Formula  Space group  System  Method  Result  measured
ScSr2TaO6  Pmm2, orthorhombic  uniaxial strain ∥ [100]: +0.5%  PBE+rVV10L  calculated band gap 1.43 eV  -
In2GaAs3  P3m1, trigonal  -  PBE+D3  mean atomic volume 27.3 A^3/atom  -
GeSi2N4  P2_1/m, monoclinic  +1.6% equibiaxial strain in (001), other strain components zero  GFN1-xTB (tight binding)  directional harmonic mean hole mass ⟨1/mh*⟩⁻¹ 2.059 m₀; strain energy 7.187 meV atom⁻¹; average in-plane stress (σxx + σyy)/2 (tensile > 0) 5.913 GPa  -
LiPd  P-6m2, hexagonal  -  DFT-PBEsol  cell length a 2.741 Å; unit-cell parameter c 4.143 Å; ρ_calc 6.982 g/cc; mean nearest-neighbour (NN) spacing 2.607 Å  a = 2.767, c = 4.149 Å (diffraction)
AuCu3O2  R-3m, rhombohedral  -  DFT-PBE  mean atomic volume 14.6 A^3/atom  -
Ga2Te2Se  -  freestanding sheet  revPBE  EA 3.91 eV  -
InGaSb2  P3m1  -  DFT-PBEsol  bulk modulus K 46 GPa  -
Sc6CdB2Sb  P4/mmm, tetragonal  -  DFT-PBEsol  cell length a 4.599 Å; unit-cell parameter c 9.286 Å; ρ_calc 4.443 g/cc; mean nearest-neighbour (NN) spacing 2.491 Å; shortest Cd–neighbor distance in the first coordination shell 3.252 Å; d_max from Cd to its first coordination shell 3.259 Å  -
ZrSi3O8  Fmm2, orthorhombic  -  DFT (LDA)  calculated lowest direct bandgap 5.004 eV  -
WMoS2Te2  P-6m2, hexagonal  +1.6% equibiaxial strain in (0001)  rVV10  softest optical mode frequency at q = 0 (negative if unstable) 26.37 cm⁻¹  -
Sr2AgAuSb2  P-6m2, hexagonal  -  DFT-PBE  ρ_calc 6.913 g/cc; mean nearest-neighbour (NN) spacing 3.013 Å; cell length a 4.778 Å; unit-cell parameter c 8.789 Å; average distance from the Sb site to its 3 nearest neighbors 2.759 Å  -
Mn2PtNi5  P4/mmm  -1% uniaxial strain along [100]  PET-OMat-S (machine-learned potential)  strain energy 0.556 meV atom⁻¹; uniaxial stress (tension positive) -1.474 GPa  -